DFT results

## rhombohedral GaYSc6O12 (R-3)
HSEsol results
lowest optical phonon at the zone centre (negative if imaginary): 124.9 cm⁻¹

## orthorhombic NiMnCo2B2 (Fmm2), +0.75% shear, axes [001] and [100]
DFT (PBEsol) results
net moment: 0.8 μB per atom

## tetragonal AgCsPo (P4/nmm), +1% equibiaxial strain in (001)
DFT (PBEsol) results
energy relative to the unstrained cell: 0.641 meV/atom
mean in-plane stress, positive in tension: 0.301 GPa

## cubic SnPd2Y (Fm-3m), pressure: 5 GPa
SOGGA results
volume: 18 Å³ per atom
experimental value: SnPd2Y (Fm-3m) at ambient pressure: volume = 18.81 Å³/atom (diffraction)

## orthorhombic VNO2F6 (Cmmm), pressure: 1 GPa
rVV10 results
remark: without LO-TO splitting
top optical phonon: 2322 cm⁻¹

## rhombohedral Sc2Te2S (R-3m)
HSE06+D3(BJ) results
bulk modulus: 43 GPa

## orthorhombic Ti2PbCaO6 (Pmm2)
DFT (PBEsol) results
calculated band gap: 2.4 eV

## trigonal Si5Ge (P3m1)
PET-OMAD-S (machine-learned potential) results
energy of formation: 0.0 eV per atom